With PBEsol, we obtain for TaTl3Te4 [I-43m] a cell volume per atom of 34.3 Å^3/atom.
With vdW-DF3-opt1, we obtain for IrLaH6 [R-3m] ((11-20) biaxial strain, ε = +2.4%) a cell volume per atom of 9.4 Å^3/atom.
Calculations on Sn2GeS3 [Cm] with HSE06 yield a cell volume per atom of 24.1 Å^3/atom.
Calculations on AgMg2Sb [Fm-3m] with r2SCAN yield a cell volume per atom of 21.2 Å^3/atom.
With r2SCAN, we obtain for MoTaNb4 [P-3m1] a cell volume per atom of 17.5 Å^3/atom.
With PBEsol, we obtain for C15 LaNi2 [Fd-3m] a cell volume per atom of 15.8 Å^3/atom. When LaNi2 (Fd-3m) is measured, the volume is 16.80 Å³/atom (diffraction).
With PET-OMAD-S (machine-learned potential), we obtain for BiMgRbCl6 [P312] a cell volume per atom of 31.7 Å^3/atom.
Calculations on HfMoS3Te [P3m1] (+1.6% biaxial strain in the (0001) plane) with rev-vdW-DF2 yield a cell volume per atom of 21.9 Å^3/atom.
With PET-OMat-S+D3(BJ) (machine-learned potential), we obtain for AlGa2InO6 [R-3] (P = 10 GPa) a cell volume per atom of 10.1 Å^3/atom.
Calculations on Pb2CGe [P63mc] with PBEsol yield a cell volume per atom of 24.6 Å^3/atom.
Calculations on thorium nitride bromide [P4/nmm] with r2SCAN yield a cell volume per atom of 22.5 Å^3/atom.
With HSE06, we obtain for InNiRhLi [F-43m] a cell volume per atom of 14.0 Å^3/atom.
Calculations on cadmium orthosilicate [I-42m] with MACE-MPA-0+D3(BJ) (machine-learned potential) yield a cell volume per atom of 15.6 Å^3/atom.
Calculations on Lu5N4 [R-3m] with r2SCAN+D3(BJ)-ATM yield a cell volume per atom of 14.9 Å^3/atom.
Calculations on ZnMgSe2 [R3m] with PBEsol yield a cell volume per atom of 24.2 Å^3/atom.
Calculations on scandium disilicide [Cmcm] with PBEsol yield a cell volume per atom of 16.2 Å^3/atom. Measurements on ScSi2 (P6/mmm) find a volume of 14.97 Å³/atom (diffraction).
With rMS-RPBEl, we obtain for SrCaPt3Zn [R3m] (at 5 GPa) a cell volume per atom of 18.5 Å^3/atom.
With r2SCAN, we obtain for Ni2YSi2 [I4/mmm] ((110) biaxial strain, ε = -2%) a cell volume per atom of 14.5 Å^3/atom. When unstrained Ni2YSi2 (I4/mmm) is measured, the volume is 14.97 Å³/atom (diffraction).
With LDA, we obtain for B2 PdCu [Pm-3m] a cell volume per atom of 12.6 Å^3/atom. When PdCu (Pm-3m) is measured, the volume is 13.34 Å³/atom (diffraction).
With HSE06, we obtain for Pt4MoW [P4/mmm] (uniaxially strained by +0.8% along [001]) a cell volume per atom of 15.1 Å^3/atom.
Calculations on YLa2Ag [P4/mmm] with OFR2 yield a cell volume per atom of 29.6 Å^3/atom.
With r2SCAN+D3(BJ), we obtain for TiHfY2N2O4 [C2] a cell volume per atom of 12.2 Å^3/atom.
Calculations on ZrHf2N4 [C2/m] with PBEsol yield a cell volume per atom of 13.1 Å^3/atom.
With LDA, we obtain for MoZrS4 [Pm] a cell volume per atom of 18.2 Å^3/atom.